Computed values

AlB2-type MgB2 by LDA (VWN) => DOS near EF (about ±0.2 eV) 0.234 states/eV per atom, average Fermi velocity 8.395 10⁵ m/s
anti-NiAs-type NbN, +1.2% biaxial strain in the (0001) plane by r²SCAN => DOS near EF (about ±0.2 eV) 0.185 states/eV per atom, average Fermi velocity 4.687 10⁵ m/s, strain energy per atom 7.054 meV/atom, average in-plane stress (tensile positive) 8.697 GPa
AgCuIn2 (Pmm2, #25) by GGA-PBE => DOS near EF (about ±0.2 eV) 0.295 states/eV per atom, average Fermi velocity 9.749 10⁵ m/s
NbTaMo (I4mm, #107), on the lattice of NbWMo by GGA-PBEsol => DOS near EF (about ±0.2 eV) 0.823 states/eV per atom, average Fermi velocity 5.645 10⁵ m/s, intraband plasma frequency ωp (isotropic average) 7.715 eV, bare in-plane plasma frequency ωp,ab 8.137 eV, Drude ħω_p (c-axis component) 6.794 eV, orientation-averaged ρλ product 5.938 10⁻¹⁶ Ω m²
B2 LuAu, +3% biaxial strain in the (001) plane, other dimensions held by GGA-PBEsol => DOS near EF (about ±0.2 eV) 0.495 states/eV per atom, average Fermi velocity 7.020 10⁵ m/s, intraband plasma frequency ωp (isotropic average) 5.755 eV, bare in-plane plasma frequency ωp,ab 5.837 eV, Drude ħω_p (c-axis component) 5.588 eV, orientation-averaged ρλ product 11.63 10⁻¹⁶ Ω m²
rock-salt ScSe by DFT-LDA => DOS near EF (about ±0.2 eV) 0.575 states/eV per atom, average Fermi velocity 6.802 10⁵ m/s, intraband plasma frequency ωp (isotropic average) 6.162 eV, orientation-averaged ρλ product 9.310 10⁻¹⁶ Ω m²
WMoCSi (Pmm2, #25) by r2SCAN+SOC => DOS near EF (about ±0.2 eV) 0.450 states/eV per atom, average Fermi velocity 3.709 10⁵ m/s
Zr2CB (P-3m1, #164) by PBEsol+SOC => DOS near EF (about ±0.2 eV) 0.412 states/eV per atom, average Fermi velocity 5.152 10⁵ m/s
HfAg2In (Fm-3m), on the lattice of HfCu2In by GGA-PBEsol => DOS near EF (about ±0.2 eV) 0.297 states/eV per atom, average Fermi velocity 7.792 10⁵ m/s
face-centered cubic Au, at 12 GPa by vdW-DF-cx => DOS near EF (about ±0.2 eV) 0.265 states/eV per atom, average Fermi velocity 14.14 10⁵ m/s
hcp Ti by r²SCAN => DOS near EF (about ±0.2 eV) 0.906 states/eV per atom, average Fermi velocity 2.944 10⁵ m/s, intraband plasma frequency ωp (isotropic average) 3.909 eV, bare in-plane plasma frequency ωp,ab 3.854 eV, Drude ħω_p (c-axis component) 4.016 eV, orientation-averaged ρλ product 12.08 10⁻¹⁶ Ω m² [observed: plasma energy = 2.52 eV (Drude fit by eye to infrared optical constants)]
ordered Hf0.5Zr0.5NbN2 (P-6m2, #187), on the lattice of HfTaNb2N4 by GGA-PBEsol => DOS near EF (about ±0.2 eV) 0.332 states/eV per atom
WTa2Pt (P4/mmm, #123) by GGA-PBEsol => DOS near EF (about ±0.2 eV) 0.773 states/eV per atom, average Fermi velocity 4.017 10⁵ m/s, GH 86.19 GPa, aggregate Young's modulus Y (VRH) 233.2 GPa, elastic stiffness c11 379.8 GPa, elastic stiffness c12 169.3 GPa
RhCuAl4 (I422, #97) by optB88-vdW (remark: doubtful) => DOS near EF (about ±0.2 eV) 0.396 states/eV per atom
ZrHfN2 (R-3m) by vdW-DF2 => DOS near EF (about ±0.2 eV) 0.316 states/eV per atom, average Fermi velocity 8.503 10⁵ m/s
W2BSi (P-6m2, #187) by r²SCAN => DOS near EF (about ±0.2 eV) 0.554 states/eV per atom, average Fermi velocity 3.899 10⁵ m/s, GH 83.27 GPa, aggregate Young's modulus Y (VRH) 226.3 GPa, elastic stiffness c11 306.3 GPa, elastic stiffness c12 258.2 GPa